Calculated properties

* orthorhombic Ta<sub>2</sub>TiSi<sub>6</sub> in No. 21: PBEsol volume 14 Å³/atom
* Pb2MoO5 in C2/m: optB88-vdW volume 18 Å³/atom [measured: volume 16.98 Å³/atom (diffraction)]
* hexagonal Mg<sub>2</sub>Cu in No. 180, -2% axial strain in the [1-100] direction: EAM (force field) (remark: doubtful: it relaxed to a cell whose proportions differ from the given one's by over 8%) volume 19 Å³/atom [measured: unstrained Mg2Cu (Fddd): volume 18.22 Å³/atom (diffraction)]
* C15 ScFe<sub>2</sub>: PBEsol density of states within about 0.2 eV of the Fermi level 0.716 states/eV per atom, spin polarisation near the Fermi level 16.92 %, largest spin moment on one atom 1.560 μB
* HfNbO4 in P2_1/m: SevenNet-l3i5 (machine-learned potential) (remark: doubtful: it relaxed to a cell whose proportions differ from the given one's by over 8%) shear modulus (Hill average) 54.06 GPa, Young's modulus (Hill average) 145.2 GPa, Poisson's ratio (Hill average) 0.343, longitudinal speed of sound in a polycrystal 5.282 km/s, transverse speed of sound in a polycrystal 2.582 km/s, elastic Debye temperature 383.1 K
* monoclinic In<sub>4</sub>Ga<sub>2</sub>As<sub>3</sub>Sb<sub>3</sub> in No. 5, +1.2% axial strain in the [001] direction: PBEsol volume 29 Å³/atom
* InGaAlN3 in P3m1: PET-MAD-S 1.6 (machine-learned potential) volume 12 Å³/atom
* orthorhombic ordered Si<sub>0.5</sub>Ge<sub>0.5</sub> in No. 40, shear strain of +4.5% between the [001] and [010] directions: GFN1-xTB (tight binding) energy relative to the unstrained cell 7.067 meV/atom, shear stress 2.166 GPa